DFT results

tetragonal ordered PbS0.5Se0.5 (100) surface (P4/nmm), 13.0-Å-thick slab
functional: HSE03
calculated band gap: 1.38 eV
measured: bulk PbS0.5Se0.5 (alloy, Fm-3m): band gap 0.33 eV (300 K)

tetragonal Co8In (001) surface (I4/mmm), 7.1-Å-thick slab
functional: hybrid DFT (HSE06)
calculated band gap: 0.00 eV

Ba3AuAg3 (C2/m), (001) surface, 15.9 Å film
functional: hybrid DFT (HSE06)
calculated band gap: 0.00 eV

Co4PdNi (P3m1), (11-20) surface, 7.6 Å film
functional: hybrid DFT (HSE06)
calculated band gap: 0.00 eV

triclinic ordered AgInTe1.75Se0.25 (P1)
functional: DFT (r2SCAN)
calculated band gap: 0.27 eV

tetragonal Hf2ZrAuN (P4/mmm)
functional: hybrid DFT (HSE06)
calculated band gap: 0.00 eV

orthorhombic MgGa2GeN4 (Pmm2)
functional: hybrid DFT (HSE06)
calculated band gap: 2.35 eV

monoclinic Ca2Pd2Au3 (C2/m)
functional: vdW-DF3-opt1
calculated band gap: 0.00 eV

MoNi2, thin film exposing the (001) face, ~8 Å slab cut parallel to the {0001} planes of the hexagonal parent structure
functional: DFT (LDA)
calculated band gap: 0.00 eV

orthorhombic lithium orthogermanate (Cmcm)
functional: hybrid DFT (HSE06)
calculated band gap: 6.13 eV

monoclinic Ag4Al3 (010) surface (Cm), 5.9-Å-thick slab
functional: hybrid DFT (HSE06)
calculated band gap: 0.00 eV

MoVC2, thin film exposing the (10-10) face, ≈10 Å thick, C → Ge substitution at the outermost C sites
functional: HISS
calculated band gap: 0.00 eV

trigonal MgLaCu2Ga2 (10-10) surface (P-3m1), 11.0-Å-thick slab
functional: hybrid DFT (HSE06)
calculated band gap: 0.00 eV

dittmarite-type KH2NiPO5 (100) surface, 11.0-Å-thick slab
functional: DFT (LDA)
calculated band gap: 0.68 eV

hexagonal MnCoGe (10-10) surface (P6_3/mmc), 7.0-Å-thick slab
functional: HISS
calculated band gap: 0.00 eV

tetragonal Rh4Ni3Ge (100) surface (I4/mmm), 3.8-Å-thick slab
functional: HSE03
calculated band gap: 0.00 eV